First-principles data

Calculations on SnSi3Ge4 (space group R3m, No. 160) with GFN1-xTB (tight binding) yield a volume of 24.2 Å³ per atom.
Calculations on AuAgY2S4 (space group Pm, No. 6) with r2SCAN+D3(BJ) (remark: doubtful) yield a mean electron effective mass of 0.37 electron masses.
With HSE06, we obtain for MgCdZn3Se5 (space group R3m) a computed band gap of 2.12 eV.
Calculations on GeSiO4 (space group Cmmm) (+4.5% shear strain between [001] and [100]) with HSE06 yield a computed band gap of 5.24 eV.
With r²SCAN, we obtain for CuAsS (space group P-3m1, No. 164) (biaxially strained by -2.4% in the (10-10) plane, cell otherwise fixed) (remark: without LO-TO splitting) a highest zone-center phonon frequency of 394 cm⁻¹.
With HSE06, we obtain for chalcopyrite AgAlSe2 (space group I-42d) (+2% uniaxial strain along [001], other dimensions held) a computed band gap of 2.27 eV. Experiment gives unstrained AgAlSe2 (I-42d) a band gap of 2.55 eV.
Calculations on HfBaN2 (space group P4/nmm, No. 129) with B3PW91 yield a volume of 17.8 Å³ per atom.
Calculations on GeCdZn5Se7 (space group R3m, No. 160) with PET-OMat-S (machine-learned potential) yield a formation energy of -0.58 eV per atom.
With optB88-vdW, we obtain for potassium hexafluoroarsenate(V) (space group R-3, No. 148) a formation energy of -2.54 eV per atom.
Calculations on SrAg2O2 (space group C2/c, No. 15) with OFR2 (remark: doubtful) yield a mean electron effective mass of 0.94 electron masses.
With r2SCAN+SOC, we obtain for V2ZrN3 (space group P4/nmm, No. 129) a formation energy of -1.31 eV per atom.
Calculations on Sr4Ti3O10 (space group I4/mmm) (-0.8% biaxial strain in the (110) plane) with TASK yield a computed band gap of 2.72 eV. When Sr4Ti3O10 (I4/mmm) is measured, the band gap is 3.39 eV (film, 49.3 nm, in the basal plane, ellipsometry and reflectivity).
With PBEsol, we obtain for ScHf2Ir3 (space group P4/mmm) (remark: without LO-TO splitting) a highest zone-center phonon frequency of 271 cm⁻¹.
Calculations on Hf4CN2 (space group I4/mmm, No. 139) with PET-OMat-S (machine-learned potential) yield a lowest optical phonon at the zone centre (negative if imaginary) of 123.5 cm⁻¹.
Calculations on NbTaN2 (space group P31m, No. 157) with HSE06 yield a computed band gap of 0.00 eV.
Calculations on Ac4N2Se3 (space group C2/m, No. 12) with PBEsol yield a volume of 27.4 Å³ per atom.
Calculations on CoLaBaO4 (space group I4mm, No. 107) with r²SCAN yield a formation energy of -2.61 eV per atom.
Calculations on Al2NP (space group P-4m2, No. 115) (uniaxially strained by -0.8% along [100]) with HSE06 (remark: doubtful: the average over energy may be far from the value at the Fermi level itself, and can even change the other way) yield a density of states within about 0.2 eV of the Fermi level of 0.052 states/eV per atom.
Calculations on InGeTe2 (space group R-3m) with HISS yield a density of states within about 0.2 eV of the Fermi level of 0.331 states/eV per atom and a mean Fermi velocity of 8.903 10⁵ m/s.
Calculations on CuNa2PS4 (space group I-4, No. 82) with PBEsol yield a volume of 20.5 Å³ per atom.
With PBEsol, we obtain for Na2CaSnSTe3 (space group Cm) (+3% biaxial strain in the (100) plane, other dimensions held) (remark: doubtful) a mean electronic relative permittivity of 5.002 and a long-wavelength refractive index (mean over directions) of 2.236.
With r²SCAN, we obtain for scheelite zirconium orthogermanate ((001) plane strained biaxially by +4.5%) a strain normal to the (001) plane of -3.639 %.
Calculations on ZnLiPd4Ca4 (space group C2/m, No. 12) with PET-OMat-S (machine-learned potential) yield a formation energy of -0.65 eV per atom.
With r²SCAN, we obtain for RbCsSbF5 (space group Amm2, No. 38) ((100) plane strained biaxially by -1.6%) an energy relative to the unstrained cell of 1.007 meV/atom and a mean in-plane stress, positive in tension of -0.518 GPa.
Calculations on Sn3SiGe4 (space group Pmm2, No. 25) (pressure: 6 GPa) with GFN1-xTB (tight binding) yield a lowest optical phonon at the zone centre (negative if imaginary) of -48.09 cm⁻¹.
With PBEsol, we obtain for CuRuHf2 (space group Fm-3m, No. 225) (uniaxially strained by -1.6% along [110]) a density of states within about 0.2 eV of the Fermi level of 0.728 states/eV per atom, a mean Fermi velocity of 3.775 10⁵ m/s, an energy relative to the unstrained cell of 1.779 meV/atom and a uniaxial stress, positive in tension of -2.151 GPa.
With PBEsol, we obtain for Zn2KRbP2 (space group P-3m1, No. 164) an elastic Debye temperature of 318.8 K.
Calculations on delafossite LaCuO2 (space group R-3m) with MACE-MPA-0 (machine-learned potential) (remark: without LO-TO splitting) yield a highest zone-center phonon frequency of 618 cm⁻¹. Measurements on LaCuO2 (R-3m) find a highest zone-centre phonon of 652 cm⁻¹ (3-layer polytype, powder, Raman).
With r²SCAN, we obtain for HgMg3Te4 (space group Cmmm, No. 65) a density of states within about 0.2 eV of the Fermi level of 0.220 states/eV per atom.
With r2SCAN+SOC, we obtain for RhV7 (space group Im-3m, No. 229) a density of states within about 0.2 eV of the Fermi level of 1.203 states/eV per atom.
With PET-OMat-S (machine-learned potential), we obtain for Al2CuPt2 (space group P3m1, No. 156) a lowest optical phonon at the zone centre (negative if imaginary) of 94.65 cm⁻¹.
Calculations on Ni2Fe3 (space group Immm) with PBEsol+DMFT yield a largest lasting moment of a d shell in the paramagnet of 2.010 μB and a largest instantaneous moment of a d shell of 2.470 μB.